Calculated properties

KAgTe in P-62m by HSE06 => volume 28.8 Å3/atom
TiTaCo2Ge2 in P4mm by PBEsol => volume 13.7 Å3/atom
Nb2Cr3Mo in R-3m by PBEsol => volume 14.3 Å3/atom
N2S3O2 in C2/c, under 8 GPa pressure by SCAN+rVV10 => volume 12.8 Å3/atom
Ag8In in I4/mmm by mBEEF => volume 17.9 Å3/atom
RuIn2 in Fddd, under 3 GPa pressure by PBEsol => volume 17.6 Å3/atom
CrB-type ScSi, under 7.5 GPa pressure by HSE06 => volume 16.9 Å3/atom
Ag2BiAsO6 in C2, uniaxial [100] strain of -1.2% by r2SCAN => volume 13.7 Å3/atom
Ni2In2Ge in P-3m1 by PBEsol => volume 16.1 Å3/atom
WPd2Ag in P4/mmm, +0.75% biaxial strain in the (001) plane by rMS-RPBEl => volume 15.6 Å3/atom
TiS2 in I4/m by PBEsol => volume 21.6 Å3/atom; vs experimental value: TiS2 (C2/m): volume = 39.12 Å³/atom (diffraction)
ZrO2 in Pca21, +1% biaxial strain in the (010) plane by PET-OMat-S (machine-learned potential) => volume 11.8 Å3/atom; vs experimental value: unstrained ZrO2 (Pca21): volume = 11.28 Å³/atom (diffraction)
AuSn2 in Fm-3m by PET-OMat-S (machine-learned potential) => volume 26.0 Å3/atom; vs experimental value: AuSn2 (Pbca): volume = 23.88 Å³/atom (diffraction)
K2PtS2 in Immm by PET-OMat-S (machine-learned potential) => volume 25.0 Å3/atom; vs experimental value: volume = 23.82 Å³/atom (diffraction)
KIF6 in R-3 by SevenNet-0 (machine-learned potential) (remark: doubtful) => volume 17.4 Å3/atom
WTi3N4 in Cmm2 by HSE06 => volume 9.7 Å3/atom
SnZrCl6 in R-3, uniaxial [0001] strain of +0.8% by HSE06 => volume 29.3 Å3/atom
Ba2Sb2O7 in Imma by MACE-MPA-0 (machine-learned potential) => volume 15.4 Å3/atom
Ti3S in R-3c by PBEsol => volume 16.6 Å3/atom
TiGe in P4/mmm by OFR2 => volume 15.5 Å3/atom
HfAg5 in P4/mmm, -1% biaxial strain in the (001) plane by PBEsol => volume 17.2 Å3/atom
Li2CrOBr5 in Cm by HSE06 => volume 28.3 Å3/atom
Mg5NbO6 in C2/m by PBEsol (remark: doubtful: a missing or small moment may come from starting with too little spin, or none) => volume 9.8 Å3/atom
HgTe in F-43m by MS-PBEl => volume 35.2 Å3/atom; vs experimental value: volume = 34.01 Å³/atom (diffraction)
Ca2OPo in P4/nmm by PBEsol => volume 23.2 Å3/atom
InAl2N3 in Imm2, (010) biaxial strain, ε = +0.5% by vdW-DF-cx => volume 12.1 Å3/atom
LaY3PSbBi2 in Pm by PBEsol => volume 28.9 Å3/atom
Mg3Y2La in P4/mmm by rMS-RPBEl => volume 29.3 Å3/atom
CaLaPTe in R3m by PBEsol => volume 28.9 Å3/atom
Cr2IrAu5 in I4/mmm by r2SCAN => volume 16.3 Å3/atom
W3Zn2CdGa6 in Fmmm by HSE12 => volume 15.2 Å3/atom
ordered Ti0.75Zr0.25Ru in Pmmm by LDA => volume 14.5 Å3/atom